DFT results

HSE06@PBE gives ordered Mg0.5Zn0.5Se (No. 156) (+1.5% uniaxial strain along [0001]) a calculated electronic band gap of 2.61 eV. rev-vdW-DF2 predicts that Ge2BiSb3Te8 (R3m) (-1.5% biaxial strain in the (0001) plane) has a unit cell dimension a of 4.236 Å, a c of 84.05 Å, a density ρ of 6.637 g cm⁻³, an average nearest-neighbour interatomic distance of 2.991 Å, a shortest Te nearest-neighbour distance of 2.835 Å and a longest Te–X distance (X = first-shell neighbor) of 3.251 Å. PBE gives ordered Sc0.75Al0.25N (No. 221) a density ρ of 4.144 g cm⁻³, an average nearest-neighbour interatomic distance of 2.218 Å, a unit cell dimension a of 4.436 Å and a mean Al-site bond distance (CN = 6) of 2.218 Å. PET-OMat-S (machine-learned potential) gives ZnTiCO (R3m) (+1.5% biaxial strain in the (10-10) plane, other dimensions held) a min. optical phonon freq. at Γ (imag. as negative) of 127.5 cm^-1. PBEsol gives ordered Cu2Cd0.5Zn0.5SnS4 (No. 111) (+1% biaxial strain in the (001) plane, other dimensions held) a strain energy per atom of 1.793 meV atom⁻¹ and a mean biaxial stress (tension positive) of 1.572 GPa. r2SCAN gives a sheet of SnZnS2 (on the lattice of SnZnSe2) (remark: doubtful) an ionization potential (IP) of 6.22 eV. PBE+U predicts that CuV3O7 (No. 148) has a unit cell dimension a of 7.783 Å and a c of 14.74 Å. HSE06@PBE predicts that Zr3SiO8 (No. 215) (+3.6% uniaxial strain along [110]) has a calculated direct gap Eg,dir of 5.682 eV. PBEsol predicts that ordered CdSe0.5Te0.5 (No. 156) (-0.8% biaxial strain in the (0001) plane) has an out-of-plane strain ε⊥ for the (0001) orientation of 0.678 %. PBE+D3(BJ) predicts that PbSiP2 (No. 160) has a unit cell dimension a of 3.733 Å, a c of 25.30 Å, a density ρ of 4.849 g cm⁻³, an average nearest-neighbour interatomic distance of 2.343 Å, a shortest Pb nearest-neighbour distance of 2.630 Å and a longest Pb–X distance (X = first-shell neighbor) of 2.630 Å. PET-OMAD-S (machine-learned potential) gives diniobium carbide (No. 164) a Hill shear modulus of 60.89 GPa, an isotropic Young's modulus in the Voigt–Reuss–Hill (VRH) scheme of 164.8 GPa, an elastic constant C11 of 344.7 GPa, an elastic constant C12 of 101.6 GPa, an elastic constant C13 of 117.2 GPa and an elastic constant C33 of 320.1 GPa. MACE-MPA-0 (machine-learned potential) predicts that Ga2AlN2P (P3m1) has a min. optical phonon freq. at Γ (imag. as negative) of 57.75 cm^-1. In the lab, NaMnF4 (P21/c) shows an ordered moment of 3.5 μB (for Mn, 4 K, neutron powder diffraction). HSE06 predicts that NaMnF4 (P21/c) has a maximum spin magnetic moment on a single atom of 3.782 μ_B. Experiment gives HfSiO4 (I41/amd) a formation enthalpy of -2050 kJ/mol (powder, 298 K, drop solution calorimetry). PBE predicts that HfSiO4 (Fmmm) has a formation energy of -3.03 eV atom⁻¹. PBE predicts that CuCoP (P-62m) has a formation energy of -0.07 eV atom⁻¹. PBE gives KGdCr2O6 (No. 123) a magnetic moment of 1.10 μB per atom. PBE+U gives Gd2LaNi13C2 (No. 191) a unit cell dimension a of 5.034 Å and a c of 10.71 Å. PBEsol gives a sheet of VSnSe4 (+1% uniaxial strain along a shortest lattice vector) a resulting in-plane strain in the transverse direction of -0.103 %. As measured, unstrained HfMn6Sn6 (P6/mmm) has a = 5.449, c = 8.977 Å (300 K, neutron powder diffraction). PBE predicts that HfMn6Sn6 (No. 191) (+0.75% biaxial strain in the (0001) plane) has a unit cell dimension a of 5.434 Å, a c of 8.935 Å, a density ρ of 8.869 g cm⁻³, an average nearest-neighbour interatomic distance of 2.748 Å, a shortest Mn nearest-neighbour distance of 2.710 Å and a longest Mn–X distance (X = first-shell neighbor) of 2.811 Å. As measured, In3PAs2 (alloy, F-43m) has a band gap of 0.7 eV (0 K, transmission edge and photoluminescence). PBEsol predicts that In3PAs2 (No. 156) has a calculated electronic band gap of 0.00 eV. RPBE gives CrTiHfN3 (No. 156) a density of states N(E) averaged over approximately EF ± 0.2 eV of 0.396 states/eV per atom, a DOS spin polarization near EF of 4.19 % and a maximum spin magnetic moment on a single atom of 1.942 μ_B. LDA gives 2H-AgGaO2 (P63/mmc) a min. optical phonon freq. at Γ (imag. as negative) of 34.98 cm^-1, an average electronic part of the relative permittivity of 6.254, a static refractive index n(0) averaged over directions of 2.501 and a birefringence (ne − no) of -0.209. SCAN gives Pb3Zr2O7 (No. 139) a harmonic mean of the directional hole effective masses of 0.577 mₑ. PBE+D3(BJ) predicts that AuBiH4 (No. 65) (at 3 GPa) (remark: doubtful) has a c of 3.275 Å and an average nearest-neighbour interatomic distance of 1.879 Å. SCAN gives CoPt2Ni (R-3m) a density of states N(E) averaged over approximately EF ± 0.2 eV of 0.976 states/eV per atom, an average vF of 4.035 10⁵ m/s, a DOS spin polarization near EF of -66.91 % and a maximum spin magnetic moment on a single atom of 2.044 μ_B. PBEsol predicts that honeycomb sodium iridate has a formation energy of -1.25 eV atom⁻¹. GFN1-xTB (tight binding) predicts that Ge5Si (No. 156) (remark: without LO-TO splitting) has a maximum zone-center phonon frequency (no LO-TO splitting) of 317 cm^-1. PBE gives K3S2O (No. 143) (-1.6% biaxial strain in the (0001) plane) a volume of 26.7 Å^3/atom. LDA predicts that Pb2TiTaO6 (No. 123) has a volume of 12.3 Å^3/atom. PBEsol predicts that WHfSi2O8 (No. 44) (+2% biaxial strain in the (001) plane) has a strain energy per atom of 9.886 meV atom⁻¹ and a mean biaxial stress (tension positive) of 8.175 GPa. PBEsol predicts that Ga4Al3As7 (R3m) has a density ρ of 4.598 g cm⁻³, an average nearest-neighbour interatomic distance of 2.454 Å, a unit cell dimension a of 4.012 Å, a c of 68.73 Å and a mean As-site bond distance (CN = 4) of 2.456 Å. r2SCAN predicts that HfSiC2 (P3m1) (-1.5% biaxial strain in the (11-20) plane) has a min. optical phonon freq. at Γ (imag. as negative) of 30.86 cm^-1.